Calculated properties

Within PBE, Zr₃GeO₈ (Pmmm, orthorhombic) (+2% axial strain in the [010] direction) is found to have a volume per atom of 12.5 Å³ per atom. Measurements on unstrained Zr3GeO8 (I-42m) find a volume of 10.91 Å³/atom (diffraction).

Ta₂SrBaO₆ (P4/mmm, tetragonal) was studied in PET-OMat-S (machine-learned potential), where its volume per atom equals 13.7 Å³ per atom.

Within LDA, ordered Sn₀.₅Ge₀.₅ (P6₃mc, hexagonal) is found to have a volume per atom of 27.2 Å³ per atom.

Within PBEsol, Co₂NaLiO₄ (C2/m, monoclinic) is found to have a volume per atom of 8.6 Å³ per atom.

W3MoO12 (P4) was studied in PBE, where its volume per atom equals 14.2 Å³ per atom.

Within SevenNet-0 (machine-learned potential), Mn2AuZn (P4/mmm) (remark: not the ground state) is found to have a volume per atom of 15.8 Å³ per atom.

ZnMg₂CdTe₄ (Cm, monoclinic) was studied in r2SCAN, where its volume per atom equals 32.8 Å³ per atom.

ordered Mo₀.₇₅W₀.₂₅S₂ (Imm2, orthorhombic) (+0.5% (010) biaxial strain) was studied in LDA, where its volume per atom equals 17.0 Å³ per atom.